Calculated properties

crystal	space group	case	theory	remark	V/N [Å³/atom]	experiment
NbMoCo6	P-6m2	-	MACE-MPA-0 (machine-learned potential)	-	11.9	-
cubic titanium carbide	-	-	GFN1-xTB (tight binding)	-	9.8	volume 10.13 Å³/atom (diffraction)
zinc-blende gallium arsenide	-	-	bond-order (force field)	-	22.7	volume 22.59 Å³/atom (diffraction)
TiTaCu2	Fm-3m	-	r²SCAN	-	14.5	-
rock-salt calcium sulfide	Fm-3m	uniaxially strained by +2.4% along [001]	PBE	-	23.7	unstrained CaS (Fm-3m): volume 23.03 Å³/atom (diffraction)
cristobalite-type boron phosphate	I-4	(110) in-plane biaxial strain of +1.5%	PBEsol	-	10.9	unstrained BPO4 (I-4): volume 10.38 Å³/atom (diffraction)
Ag2BC2	I4/mmm	-	MACE-MPA-0 (machine-learned potential)	doubtful: it relaxed to a cell whose proportions differ from the given one's by over 8%	12.0	-
fcc strontium	-	-	WC	-	47.3	volume 56.32 Å³/atom (diffraction)
antifluorite sodium telluride	-	-	r2SCAN+D3(BJ)	-	31.2	volume 32.60 Å³/atom (diffraction)
layered LCO	R-3m	at a pressure of 6 GPa	revTPSS	-	7.7	LiCoO2 (R-3m) at ambient pressure: volume 8.04 Å³/atom (298 K, diffraction)
MgZnTe2	P-4m2	(001) in-plane biaxial strain of -4.5%	LAK	-	30.9	-
molybdenum phosphide	P-6m2	uniaxially strained by +1.6% along [0001]	r²SCAN	-	14.5	unstrained MoP (P-6m2): volume 14.35 Å³/atom (diffraction)
GeSi3	P3m1	-	SCAN	-	20.6	-
1T-tin disulfide	-	(0001) in-plane biaxial strain of +1%	PBE+D3	-	23.6	-
WMoGeSi	P3m1	-	PET-MAD-S 1.6 (machine-learned potential)	-	15.4	-
NaIn2	P6_3/mmc	-	r²SCAN	-	26.4	-
zinc-blende AlP	F-43m	-3% biaxial strain in the (001) plane	GFN1-xTB (tight binding)	-	20.8	-
CuAl2-type CuIn2	-	-	MACE-MPA-0 (machine-learned potential)	-	20.3	-
KF	Fm-3m	at 9 GPa	PET-OMAD-S (machine-learned potential)	-	15.6	KF (Fm-3m) at ambient pressure: volume 19.11 Å³/atom (diffraction)
KLaTe2	R-3m	-	LDA	-	35.9	volume 38.36 Å³/atom (diffraction)
zinc-blende boron arsenide	-	(001) in-plane biaxial strain of +3%	PBE+D3(BJ)	-	14.2	unstrained BAs (F-43m): volume 13.63 Å³/atom (diffraction)
CdCSe3	R-3c	-	PBEsol	-	22.9	-
gamma-titanium aluminide	P4/mmm	uniaxially strained by -0.8% along [110]	EAM (force field)	-	16.7	-
yttrium phosphide	Fm-3m	-	MS2	-	22.8	volume 22.57 Å³/atom (diffraction)